Simulation summary

compound	symmetry	system	functional	remark	atomic volume [Å³/atom]	experiment
FeGe2Te2Se	P1, no. 1	-	PET-OMat-S (machine-learned potential)	not the ground state	25.1	-
RhAl3	Pm-3m, no. 221	uniaxial strain ε = +1% along [111]	revTPSS	-	14.3	-
YAuTi2O6	Pmn21	-	PBEsol	-	11.7	-
SnGe5N8	Pm	+1.2% biaxial strain in the (001) plane	PET-OMat-S (machine-learned potential)	-	13.6	-
Ni2Cu	I4/mmm	-	PBE	-	11.2	-
KLaTi2O6	Amm2, no. 38	-	PBEsol	-	11.7	-
MoAl5	R-3c, no. 167	-	LDA	-	14.8	volume = 15.47 Å³/atom (diffraction)
gallium(III) antimonide	-	-	r²SCAN	-	28.8	-
Sr2TiRuO6	I4/m, no. 87	-0.5% isotropic strain within the (001) plane	MACE-MPA-0 (machine-learned potential)	-	12.4	-
Mn6PtNiN2	P4/mmm	-	r2SCAN+rVV10	-	10.1	-
Re3Ir	I4/mmm, no. 139	+1% isotropic strain within the (001) plane	PBE	-	14.9	-
GeTiO4	P-3m1, no. 164	-	rigid-ion Morse (force field)	-	22.0	-